compound & space group & system & theory & remark & result & observed \\
\hline
tetragonal HfZr3Si4Se2S2 & I4mm & - & GGA-PBEsol & doubtful & Hill-averaged shear modulus GH 82.96 GPa; modulus of elasticity (Hill average) 203.3 GPa; ν_VRH 0.225; longitudinal sound velocity vl (polycrystalline) 6.088 km/s; isotropic aggregate VS 3.625 km/s; θD from the mean sound velocity 462.5 K & - \\
rhombohedral BaGeF6 & R-3m & - & vdW-DF-cx & - & computed band gap 5.61 eV & - \\
trigonal GeSi3C3Sn & P3m1 & (11-20) slab, 8.5 Å thick film & PBEsol+D3 & - & workfunction 4.60 eV & - \\
Sn & - & slab cut parallel to the (100) plane, thickness ~12 Å, In replacing the outermost Sn atoms & PBE+SOC & doubtful: the k-mesh, or the interpolation on it, may be too coarse & DOS near EF (about ±0.2 eV) 0.530 states/eV per atom & - \\
orthorhombic Fe-Ni compound Fe3Ni2 & Fmmm & (010) slab, 5.7 Å thick film & GGA-PBE & - & DOS near EF (about ±0.2 eV) 1.154 states/eV per atom; spin polarization ratio near the Fermi energy -70.85 %; maximum atom-resolved spin moment 2.866 μB & - \\
vacancy-ordered double perovskite Cs2SnCl6 & - & - & r²SCAN & - & computed smallest direct gap 3.202 eV & optical gap = 4.39 eV (powder, UV-vis absorption edge) \\
orthorhombic TiSi (titanium silicide) & Cmmm & (010) slab, 6.2 Å thick film & LDA & doubtful: it includes the strain energy of another functional's geometry & E_surf 1.46 J/m^2 & - \\
monoclinic NaSbO2 & C2/c & (001) slab, 10.9 Å thick film & LDA & doubtful: it includes the strain energy of another functional's geometry & E_surf 0.56 J/m^2 & - \\
monoclinic Mg2Zn3CdO6 (magnesium zinc cadmium oxide) & Cm & - & SevenNet-l3i5 (machine-learned potential) & - & isotropic aggregate VS 2.732 km/s; θD from the mean sound velocity 388.8 K & - \\
hexagonal Hf-Os compound HfOs2 & P63/mmc & (10-10) slab, 13.5 Å thick film & r²SCAN & - & workfunction 4.13 eV & - \\
monoclinic Sn2Ge2Te3Se & Cm & - & r²SCAN & - & mean atomic volume 29.4 Å³ per atom & - \\
B2 BeCo & - & (110) slab, 10.9 Å thick film & rSCAN & - & DOS near EF (about ±0.2 eV) 0.838 states/eV per atom; spin polarization ratio near the Fermi energy -34.93 %; maximum atom-resolved spin moment 1.427 μB & - \\
C & - & substitutional F atom in a sheet, on 1 of 32 sublattice sites & HSE & doubtful: the step to a band edge, which was taken from another method's bands, may not hold here & computed largest gap near EF 1.609 eV; computed E_gap (HOMO-LUMO) 1.609 eV & - \\
orthorhombic H2CrO2 & Cmc21 & isolated sheet, 2-layer-thick film & LDA+U & not the ground state & ionisation energy 3.45 eV & - \\
orthorhombic PdNiSi2 (palladium nickel silicide) & Pmn21 & (010) slab, 10.7 Å thick film & MACE-MPA-0 (machine-learned potential) & - & E_surf 1.54 J/m^2 & - \\
In2Ga4P3As3 & P3m1 & Sn substituting for In (next to 4 As), 1 in 6 & LDA & doubtful: it includes the strain energy of another functional's geometry & substitution energy E_sub 0.77 eV & - \\